| compound | symmetry | case | experimental value | functional | remark | result |
|---|---|---|---|---|---|---|
| zinc-blende GaSb | F-43m | (110) surface, 10.8 Å film | electron affinity = 4.06 eV (single crystal, (110) face, photoelectric threshold minus gap) | PW91 | - | electron affinity 4.05 eV |
| antiperovskite OPbSr3 | Pm-3m | - | volume = 27.32 Å³/atom (diffraction) | PBE+D3(BJ) | - | volume per atom 27.2 Å^3/atom |
| orthorhombic O6PbSrTi2 | Pmm2 | neutral missing Ti atom, 30-atom cell, from the pure elements | - | MACE-MPA-0 (machine-learned potential) | - | formation enthalpy 12.63 eV |
| spinel CdIn2O4 | Fd-3m | neutral H in an interstitial position, 28-atom cell, from the pure elements | - | PW91 | doubtful: it includes the strain energy of another functional's geometry | formation enthalpy 0.49 eV |
| monoclinic Bi4CaCdO12 | Pm | neutral missing Bi atom (site 1 of 2), 36-atom cell, from the pure elements | - | DFT (r2SCAN) | doubtful: it includes the strain energy of another functional's geometry | formation enthalpy 10.46 eV |
| tetragonal NNb(110) | I4_1md | 6.2 Å film | - | DFT-PBE | - | average nearest-neighbour interatomic distance 2.134 Å; vertical distance between the film's topmost and bottommost nuclei 5.006 Å; shortest interatomic distance 2.109 Å |
| rock-salt InN(001) | Fm-3m | 11.6 Å film | - | WC | doubtful: it includes the strain energy of another functional's geometry | surface energy σ 0.93 J m⁻² |
| IrCoGeSi | P21 | - | - | DFT (r2SCAN) | - | lattice parameter a 4.592 Å; lattice constant b 4.724 Å; cell length c 4.757 Å; ρ 11.33 g/cm3; average nearest-neighbour interatomic distance 2.321 Å; angle β between the conventional lattice vectors a and c 91.25 deg |
| tetragonal Cl2Zn(110) | I-42d | 8.3 Å film | - | AM05 | - | calculated bandgap energy 3.87 eV |
| rhombohedral CoNiSi2V2 | R3m | neutral missing Ni atom, 24-atom cell, from the pure elements | - | LAK | doubtful: it includes the strain energy of another functional's geometry | formation enthalpy 0.51 eV |
| hexagonal MoNbS2Se2 | P-6m2 | neutral missing Se atom, 24-atom cell, from the pure elements | - | SevenNet-l3i5 (machine-learned potential) | doubtful: it includes the strain energy of another functional's geometry | formation enthalpy 2.22 eV |
| trigonal LaO3Y | P3m1 | neutral missing La atom, 30-atom cell | - | DFT-PBEsol | - | mean outward displacement of first-shell atoms from the defect site 0.298 Å; maximum atomic displacement in the host lattice 0.638 Å |
| YNi2B2C | I4/mmm | (100) surface, 5.3 Å film | - | PET-OMat-S (machine-learned potential) | - | surface energy σ 2.06 J m⁻² |
| Ta2WMo | Immm | - | - | DFT (r2SCAN) | - | DOS within ~0.2 eV of E_F 0.696 states/eV per atom; mean Fermi speed 5.981 10⁵ m/s |
| Y2O3 | R-3c | - | Y2O3 (Ia-3): formation enthalpy = -1908.5 kJ/mol, or -3.9561 eV/atom | DFT-PBEsol | doubtful: it includes the strain energy of another functional's geometry | formation enthalpy -3.64 eV atom⁻¹ |
| trigonal Pt2Si | P31m | neutral missing Si atom (9-fold site), 27-atom cell, Pt-rich | - | DFT-PBEsol | - | formation enthalpy 0.95 eV |
| CoAl7 | P2/m | (110) surface, 12.1 Å film | - | DFT-PBEsol | - | vacuum work function 4.09 eV |
| cubic MgO2 | - | neutral missing Mg atom, 24-atom cell | - | DFT (r2SCAN) | - | mean outward displacement of first-shell atoms from the defect site 0.107 Å; maximum atomic displacement in the host lattice 0.109 Å |
| Sn3SiGe4 | P-43m | - | - | PET-MAD-S 1.6 (machine-learned potential) | - | volume per atom 26.9 Å^3/atom |
| trigonal GaGe2SbTe5 | P3m1 | neutral antisite Ge on the Sb sublattice, 36-atom cell | - | DFT (r2SCAN) | - | DOS within ~0.4 eV of E_F 0.316 states/eV per atom |
| NZr | - | (10-10) surface slab, about 8 Å thick, with V for the outermost Zr | - | DFT-PBE | - | average nearest-neighbour interatomic distance 2.184 Å; thickness between the outermost atoms 6.340 Å; nearest-neighbour separation between a substitutional atom and the host film 2.098 Å |
| VF2 | P42/mnm | - | - | LDA+U | - | calculated largest spacing between adjacent energy levels near the Fermi level 1.514 eV; calculated E_LUMO − E_HOMO 1.514 eV |
| ClHNa2 | - | (11-20) surface slab, about 7 Å thick ({110} on the underlying cubic axes) | - | DFT-PBEsol | - | ionization potential (IP) 4.78 eV |
| monoclinic C3GeSi7Sn3 | Cm | - | - | DFT-PBE | - | formation enthalpy 0.48 eV atom⁻¹ |
| monoclinic ordered W0.75Mo0.25SO | Cm | - | - | PET-MAD-S 1.6+D3(BJ) (machine-learned potential) | - | maximum phonon frequency at Γ (simulation cell) 633.6 cm⁻¹; mixing energy relative to W3MoS8 and W3MoO8 in the Imm2 structure 2.482 meV atom⁻¹ |
| Pt | - | - | plasma energy = 5.1 eV | DFT-PBE | - | direction-averaged Drude plasma frequency 8.445 eV; product of resistivity and electron mean free path, averaged over directions 3.589 10⁻¹⁶ Ω m² |
| CdCl2-type CoCl2 | R-3m | sheet, 4 layers | - | r2SCAN+rVV10 | - | magnetic moment 1.00 μ_B/atom |
| orthorhombic ordered Ba0.2Sr0.8O | Immm | neutral missing O atom (site 3 of 3), 30-atom cell | - | DFT-PBEsol | - | mean outward displacement of first-shell atoms from the defect site 0.086 Å; maximum atomic displacement in the host lattice 0.095 Å |
| trigonal AlAsGaN | P3m1 | neutral missing Al atom (next to 1 N), 32-atom cell | - | SCAN | - | DOS within ~0.4 eV of E_F 0.121 states/eV per atom |
| brucite-type CdH2O2 | - | isolated sheet, 4 layers | - | HSE06@PBE | - | ionization potential (IP) 5.56 eV |
| PtPdGeSi | P21/m | - | - | PET-MAD-S 1.6 (machine-learned potential) | - | volume per atom 15.7 Å^3/atom |
| 3C-CSi(110) | - | 4.6 Å film, hydrogen-capped | bulk CSi (3C, F-43m): band gap = 2.2 eV (bulk) | DFT-PBE | - | calculated bandgap energy 2.71 eV |